DFT results

| Crystal | Space group | System | Theory | Remark | Result | experimental value |
|---|---|---|---|---|---|---|
| Ti₃La₄O₁₂ | #148 | - | HSE | - | mean atomic volume 12.2 A^3/atom | volume = 12.33 Å³/atom (diffraction) |
| AlGaPd₂Cd₄ | #187 | -2.4% isotropic strain within the (0001) plane | GGA-PBEsol | - | density of states N(E) averaged over approximately E_F ± 0.2 eV 0.199 states/eV per atom; average in-plane stress (σ_xx + σ_yy)/2 (tensile > 0) -5.587 GPa | - |
| ZrHfS₂ | #51 | - | r²SCAN | - | mean atomic volume 17.3 A^3/atom | - |
| Mo₅Hf | #65 | - | GGA-PBEsol | - | mean atomic volume 16.0 A^3/atom | - |
| Al₄Ag₅ | #71 | -2.4% isotropic strain within the (010) plane | r²SCAN | - | density of states N(E) averaged over approximately E_F ± 0.2 eV 0.312 states/eV per atom; energy relative to the unstrained structure 1.929 meV/atom; average in-plane stress (σ_xx + σ_yy)/2 (tensile > 0) -1.060 GPa | - |
| GaAlInPtSc₄ | #160 | - | MS-PBEl | - | density of states N(E) averaged over approximately E_F ± 0.2 eV 0.505 states/eV per atom | - |
| C₆H₇NO₃ | #11 | - | r²SCAN+D3(BJ) | - | CBM effective mass 2.78 mₑ | - |
| L11 AgSbTe₂ | - | - | PET-MAD-S 1.6 (machine-learned potential) | - | mean atomic volume 28.5 A^3/atom | AgSbTe2 (P4/mmm): volume = 27.91 Å³/atom (293 K, diffraction) |
| Ni₂Nb | #194 | -1% isotropic strain within the (0001) plane | r²SCAN | - | density of states N(E) averaged over approximately E_F ± 0.4 eV 1.287 states/eV per atom; energy relative to the unstrained structure 3.689 meV/atom; average in-plane stress (σ_xx + σ_yy)/2 (tensile > 0) -4.391 GPa | - |
| MgFe₂MnN | #123 | +2% isotropic strain within the (001) plane | GGA-PBEsol | - | ε_zz (z normal to the (001) plane) -1.094 % | - |
| GaIn₅Sb₆ | #21 | +3% isotropic strain within the (010) plane | r²SCAN | - | mean atomic volume 35.1 A^3/atom | - |
| GeAsS₃ | #12 | - | r²SCAN+rVV10 | - | computed E_g 1.71 eV | - |
| MgCdZn4O6 | P3 | +3% biaxial strain in the (0001) plane | GW (G0W0 from r²SCAN) | - | computed minimum direct band gap 2.495 eV | - |
| Ni₂IrTiGe₂ | #99 | - | PET-OMat-S (machine-learned potential) | - | compression modulus 178 GPa | - |
| C3Si | Pmma | +3% biaxial strain in the (001) plane | r²SCANh | - | computed minimum direct band gap 1.600 eV; energy relative to the unstrained structure 27.22 meV/atom; average in-plane stress (σ_xx + σ_yy)/2 (tensile > 0) 17.57 GPa | - |
| MoW₂S₂Se₂Te₂ | #156 | +3% biaxial strain in (0001), no Poisson relaxation | r²SCAN+D3(BJ) | - | optical reflectivity at a wavelength of 589 nm 37.02 %; index of refraction at 589 nm 3.858; imaginary refractive index (589 nm) 0.950; index of refraction at 193 nm 1.722; imaginary refractive index (193 nm) 1.891 | - |
| ZrSiC₂ | #156 | +1.5% isotropic strain within the (0001) plane | HSE06@PBE | - | computed minimum direct band gap 1.137 eV | - |
| PtSrSb₂O₆ | #146 | - | HSE | - | computed minimum direct band gap 2.519 eV | - |
| Ti₃PO₂ | #164 | - | WC | doubtful: it includes the strain energy of another functional's geometry | formation energy -1.92 eV per atom | - |
| NiPtAg4Cu10 | Pm | - | EAM (force field) | - | mean atomic volume 13.5 A^3/atom | - |
| PdOsSc₂ | #123 | same cell size and shape as Sc₂OsNi | OFR2 | doubtful | ⟨v_F⟩ 5.651 10⁵ m/s | - |
| beta-CuCNS | #186 | under +3.38% shear between [0001] and [112̄0] | r²SCAN | - | harmonic mean of the directional hole effective masses 0.792 mₑ; energy relative to the unstrained structure 0.482 meV/atom; τ_shear 0.276 GPa | - |
| PrCsS₂ | #166 | - | GGA-PBEsol | - | cell length a 4.181 Å; length of lattice vector c 23.76 Å; calculated density 4.680 g/cm3; nearest-neighbor distance averaged over all atoms 2.986 Å; shortest Cs–neighbor distance in the first coordination shell 3.470 Å; largest Cs–ligand distance in the first coordination shell 3.470 Å | a = 4.232, c = 24.054 Å |
| GeSi₅ | #13 | +2% isotropic strain within the (001) plane | GFN1-xTB (tight binding) | doubtful: the gap is so narrow that the bands may be inverted | harmonic mean of the directional hole effective masses 0.309 mₑ | - |